Calculated properties

GeNiTi (Pnma, #62) by PBE => atomic volume 14.1 Å³ per atom
ordered Cd0.5Zn0.5Se0.5Te0.5 (P3m1, #156) by PBE (remark: without LO-TO splitting) => maximum zone-center phonon frequency (no LO-TO splitting) 181 cm⁻¹
In3AlP4 (Cm), -0.8% uniaxial strain along [001] by r²SCAN => length of lattice vector a 13.61 Å, cell parameter along the b axis 4.105 Å, cell parameter along the c axis 7.039 Å, ρ_calc 4.250 g/cm3, average nearest-neighbor distance ⟨dNN⟩ 2.455 Å, shortest Al nearest-neighbour distance 2.365 Å
Au3CuSn4 (C2/m, #12), -1% biaxial strain in the (001) plane by LDA => atomic volume 20.7 Å³ per atom
w-BN (P63mc), -2% biaxial strain in the (11-20) plane by PET-OMat-S (machine-learned potential) => atomic volume 5.8 Å³ per atom [measured: unstrained BN (F-43m): volume = 5.91 Å³/atom (diffraction)]
O5V2 (Cm, #8) by SevenNet-l3i5 (machine-learned potential) => atomic volume 12.7 Å³ per atom [measured: O5V2 (Pmmn): volume = 12.80 Å³/atom (292 K, diffraction)]
Ge3Si3N8 (C2), +2% biaxial strain in the (010) plane by LDA (remark: doubtful) => directionally averaged hole effective mass (harmonic mean) 1.429 m0
AlBN3Y (P3m1, #156) by PET-OMat-S (machine-learned potential) => formation energy -0.74 eV/atom
LiSi2N3 (Cmc21) by LDA => calculated band gap Eg 4.97 eV [measured: optical gap = 6.4 eV (the energy of exciton creation, at an unstated temperature, by diffuse reflectance)]
MoSi4Ti3 (Pmmm, #47), -0.75% biaxial strain in the (010) plane by PBEsol => lowest Γ-point phonon frequency excluding acoustic modes (imaginary reported as negative) 55.39 cm⁻¹
Al3Co2CuW2 (Pmmm, #47), +1.5% biaxial strain in the (100) plane by PBE => length of lattice vector a 3.560 Å, cell parameter along the b axis 4.062 Å, cell parameter along the c axis 7.501 Å, ρ_calc 9.644 g/cm3, average nearest-neighbor distance ⟨dNN⟩ 2.562 Å, shortest W nearest-neighbour distance 2.546 Å
Cr2CuS4Sc (P4/mmm, #123) by MACE-MPA-0 (machine-learned potential) => atomic volume 16.9 Å³ per atom
NbO6Sr2Ti (P4/mmm, #123), +0.8% biaxial strain in the (110) plane by PBEsol => relative change in the (110) interplanar spacing -0.410 %
Mg2La (P63/mmc) by PBEsol => atomic volume 26.6 Å³ per atom [measured: Mg2La (Fd-3m): volume = 28.49 Å³/atom (295 K, diffraction)]
BaSrAl8 (Cmmm), +1.6% uniaxial strain along [100], other dimensions held by PBE => calculated band gap Eg 0.00 eV
ordered In0.75Ga0.25P (P-43m, #215) by PBE => ρ_calc 4.476 g/cm3, average nearest-neighbor distance ⟨dNN⟩ 2.477 Å, length of lattice vector a 5.844 Å, mean distance between the phosphorus site and the 4 closest atoms 2.532 Å
Fe9NiPdPt (Amm2, #38), -4.5% biaxial strain in the (100) plane by EAM (force field) => elastic strain energy 15.95 meV per atom, mean in-plane stress σ∥ (positive = tensile) -5.649 GPa
ordered Ba0.5Sr0.5TiO3 (Fm-3m, #225), +1.5% uniaxial strain along [111] by PBEsol => length of lattice vector a 7.898 Å, ρ_calc 5.619 g/cm3, average nearest-neighbor distance ⟨dNN⟩ 2.135 Å, shortest Sr nearest-neighbour distance 2.775 Å, maximum distance from Sr to its first-shell neighbors 2.809 Å, ⟨ε⊥⟩ -0.338 %
3C-SiC (F-43m) by PET-MAD-S 1.6 (machine-learned potential) => total-energy difference E − E_P63mc -3.00 meV per atom
N3Sc2Y (P-3m1, #164) by PBEsol => C33 400.9 GPa, C44 147.7 GPa
BaHg2Si2Se7 (Pc) by LDA (remark: doubtful: it includes the strain energy of another functional's geometry) => formation energy -0.55 eV/atom
Hf2P (P-62m), on the lattice of Ti2P by PBEsol => calculated band gap Eg 0.00 eV
Sb2SeTe2, freestanding sheet by r²SCAN (remark: doubtful) => electron affinity (EA) 4.64 eV
CoCu2Se4Sn (C2, #5), +2% biaxial strain in the (001) plane by PBEsol => calculated band gap Eg 0.00 eV
CdI2-type HfSe2, +3% biaxial strain in the (0001) plane, other dimensions held by PBE+D3(BJ) => elastic strain energy 18.17 meV per atom, mean in-plane stress σ∥ (positive = tensile) 3.829 GPa
S2Zr (P-3m1, #164), -1% biaxial strain in the (0001) plane by GW (G0W0 from PBEsol) (remark: doubtful: the step to a band edge, which was taken from another method's bands, may not hold here) => calculated band gap Eg 1.39 eV [measured: unstrained S2Zr (C6, P-3m1): band gap = 1.68 eV (indirect)]
BeBrCl (Pbam, #55) by r2SCAN+rVV10 => atomic volume 24.2 Å³ per atom
GeHf3O8 (Cm, #8) by r²SCAN (remark: doubtful: it includes the strain energy of another functional's geometry) => formation energy -3.26 eV/atom
Rb2Cs2PI (R-3m) by PET-MAD-S 1.6 (machine-learned potential) => C44 3.93 GPa, Voigt-Reuss-Hill Poisson ratio ν_VRH 0.332, longitudinal wave velocity of the polycrystalline aggregate 2.007 km s⁻¹, vt (polycrystal) 1.006 km s⁻¹, Debye characteristic temperature from elastic data 88.73 K
Al3BIn2N6 (Cm, #8) by SevenNet-0 (machine-learned potential) (remark: without LO-TO splitting) => maximum zone-center phonon frequency (no LO-TO splitting) 854 cm⁻¹
Ta2NbC3 (I4/mmm) by PBEsol => formation energy -0.72 eV/atom
Cu2SSe (P-6m2) by r2SCAN+rVV10 => formation energy -0.14 eV/atom